How well do first-principles methods describe BaAg2GeSe4 (I222)?

Density. In the lab it is 5.821 g/cm³ (orthorhombic, calculated from X-ray cell) and 5.687 g/cm³ (orthorhombic, X-ray density). Calculations give 5.67 g/cm³ with r²SCAN, 5.84 g/cm³ with r2SCAN+rVV10, 5.953 g/cm³ with PBEsol, 5.63 g/cm³ with HSE06 and 5.51 g/cm³ with PBE.

Volume. Measurements give 26.44 Å³/atom (diffraction). Calculations give 27.92 Å³/atom with PBE, 26.36 Å³/atom with r2SCAN+rVV10, 27.36 Å³/atom with HSE06, 26.53 Å³/atom with r2SCAN+D3(BJ)-ATM, 27.55 Å³/atom with MACE-MPA-0 (machine-learned potential), 27.13 Å³/atom with r²SCAN and 25.86 Å³/atom with PBEsol.

Band gap. Measurements give 1.57 eV (298 K, diffuse reflectance). Calculations give 0.00 eV with PBEsol, 0.00 eV with rev-vdW-DF2, 1.16 eV with DD-r2SCANH with spin-orbit coupling, 0.00 eV with PBE, 0.92 eV with HSE06, 0.39 eV with r2SCAN+rVV10, 0.53 eV with r2SCAN+D3(BJ)-ATM and 0.50 eV with r²SCAN.